Computed values

| Formula | Symmetry | observed | Theory | Remark | Volume [Å³/atom] |
|---|---|---|---|---|---|
| Ag2TeSeS | Cm | - | r2SCAN | - | 25.4 |
| La2LiO3H | Immm | - | r2SCAN | - | 12.4 |
| RbLiZnO2 (rubidium lithium zinc oxide) | I-4m2 | - | r2SCAN | - | 14.0 |
| EuAg2Si2 (europium silver silicide) | Fmmm | EuAg2Si2 (I4/mmm): volume 19.37 Å³/atom (diffraction) | MACE-MPA-0 (machine-learned potential) | - | 19.9 |
| Pd2Au4In5Sn3 intermetallic | P1 | - | PET-OMAD-S (machine-learned potential) | - | 21.8 |
| Zr5TaIr2 intermetallic | P-4m2 | - | r2SCAN | - | 19.2 |
| Ba2ScN4 (barium scandium nitride) | I4/mmm | - | r2SCAN | - | 18.0 |
| Na2SiN2 | C2/m | - | HSE12s | - | 15.6 |
| NbPdGe | Pnma | - | PBEsol | - | 15.5 |
| YCuSTe | P21/c | - | HSE06 | - | 21.6 |
| AlGa3P2Sb2 | Pm | - | PBEsol | - | 24.0 |
| BeHgS2 (beryllium mercury sulfide) | I-42d | - | PBEsol | - | 18.8 |
| La3NPBi | P21/m | - | PET-OMat-S (machine-learned potential) | - | 31.4 |
| Ba2GaSe (barium gallium selenide) | P21/m | - | SevenNet-l3i5 (machine-learned potential) | - | 38.5 |
| Sr3Ca3SnSi2 | P-62c | - | r2SCAN | - | 32.0 |
| SrRuGe3 | I4mm | - | MACE-MPA-0 (machine-learned potential) | - | 21.0 |
| Ir3CoCe2B4C2 | C222 | - | r2SCAN | - | 12.3 |
| Al5Cu2NiCoRu | Amm2 | - | r2SCAN | - | 12.5 |
| Ba4TeSeH4 | Cmmm | - | PBE0 | - | 25.6 |
| TiCoNiGa intermetallic | F-43m | - | MACE-MPA-0 (machine-learned potential) | - | 12.5 |
| RuCo4Cu4 intermetallic | I4/mmm | - | PET-OMat-S (machine-learned potential) | - | 11.7 |
| Pd3CoLa4Ge4N4 | I-42m | - | PBEsol | - | 16.7 |
| Fe2Co3PtNi2 intermetallic | Cmmm | - | HSE06 | doubtful: the cell isn't fully relaxed | 12.4 |
| BaCa3Ge2 (barium calcium germanide) | Pmc21 | - | SevenNet-l3i5 (machine-learned potential) | - | 31.3 |
| Sn2Si3Ge2C | Pm | - | N12 | - | 20.7 |
| SnNa2I2Cl2 | Cmmm | - | PET-OMat-S (machine-learned potential) | - | 33.5 |
| CdAlBiTe | Cm | - | TM | - | 32.8 |
| CdAt2 | Fdd2 | - | PET-MAD-S 1.6 (machine-learned potential) | - | 43.7 |
| Y3Sn4 | Cmcm | - | PBEsol | - | 26.3 |
| Cu4SiGeTe6 | Cm | - | HSE06 | - | 26.7 |
| La4H8BrCl3 | Pm | - | r²SCAN+D3(BJ) | - | 17.6 |
| L10 AuCu | P4/mmm | volume 14.39 Å³/atom (diffraction) | OFR2 | - | 14.3 |